{"compound": "Zr3Tl2C2", "space_group": "P6_3/mmc", "method": "PBEsol", "theoretical band-gap energy [eV]": 0.0}
{"compound": "HgSn9Se18", "space_group": "R3m", "method": "r2SCAN+rVV10", "theoretical band-gap energy [eV]": 0.4}
{"compound": "ScHfNb2C4", "space_group": "P2/m", "method": "r2SCAN", "theoretical band-gap energy [eV]": 0.0}
{"compound": "Li10Ba5Ge4SiO20", "space_group": "I-4", "method": "r2SCAN", "theoretical band-gap energy [eV]": 4.7}
{"compound": "CsTaN2", "space_group": "I-42d", "method": "r2SCAN+rVV10", "theoretical band-gap energy [eV]": 2.6, "lab value": "CsTaN2 (Fd-3m): band gap 2.2 eV (powder, diffuse reflectance)"}
{"compound": "Li2Cd3SnP4", "space_group": "I-42m", "method": "DD-r2SCANH with spin-orbit coupling", "theoretical band-gap energy [eV]": 1.1}
{"compound": "Wadsley–Roth Nb9VO25", "method": "G0W0 with spin-orbit coupling", "theoretical band-gap energy [eV]": 3.6}
{"compound": "Cd3Te2S", "space_group": "P3m1", "method": "r2SCAN", "theoretical band-gap energy [eV]": 0.6}
{"compound": "LiInSiTeSe3", "space_group": "P1", "method": "HSE06", "theoretical band-gap energy [eV]": 2.5}
{"compound": "ZrS", "space_group": "C2/m", "method": "r2SCAN", "theoretical band-gap energy [eV]": 0.0, "lab value": "ZrS (NaCl type, Fm-3m): band gap 0 eV (a metal, no gap)"}
{"compound": "BaRuO3", "space_group": "P6_3/mmc", "system": "spin-unpolarized", "method": "r2SCAN", "theoretical band-gap energy [eV]": 0.0}
{"compound": "Bi6VO12", "space_group": "R-3", "method": "r2SCAN", "theoretical band-gap energy [eV]": 0.0}
{"compound": "BiCu15MgZn8Ge7S32", "space_group": "P1", "system": "spin-unpolarized", "method": "r2SCANh", "theoretical band-gap energy [eV]": 1.4}
{"compound": "K4Pd3Se2", "space_group": "P-3m1", "method": "r2SCAN", "theoretical band-gap energy [eV]": 0.0}
{"compound": "LiLu15Ti7WO40", "space_group": "P1", "method": "r2SCANh", "theoretical band-gap energy [eV]": 3.5}
{"compound": "GdSc22CrTe12S24", "space_group": "Pmm2", "method": "HSE06", "theoretical band-gap energy [eV]": 1.4}
{"compound": "TiO2", "space_group": "C2/m", "method": "HSE06", "theoretical band-gap energy [eV]": 3.6, "lab value": "TiO2 (phase not stated): band gap 3.2 eV"}
{"compound": "Ga23Ge2As12P11", "space_group": "P3m1", "method": "HSE06", "theoretical band-gap energy [eV]": 0.5}
{"compound": "Ag2WS4", "space_group": "I-42m", "method": "HSE06+D3", "theoretical band-gap energy [eV]": 1.9}
{"compound": "Mg2Zr3Sb3", "space_group": "P6_3/mcm", "method": "HSE06", "theoretical band-gap energy [eV]": 0.0}
{"compound": "Ni7Al2O10", "space_group": "P-1", "method": "r2SCAN+U", "theoretical band-gap energy [eV]": 3.2}
{"compound": "W9TeO30", "space_group": "P2_1", "method": "HSE06", "theoretical band-gap energy [eV]": 2.8}
{"compound": "LiBiSe2", "space_group": "R-3m", "method": "r2SCAN", "theoretical band-gap energy [eV]": 1.4}
{"compound": "2H-LiTaS2", "space_group": "P63/mmc", "method": "HSE06 with spin-orbit coupling", "theoretical band-gap energy [eV]": 1.2}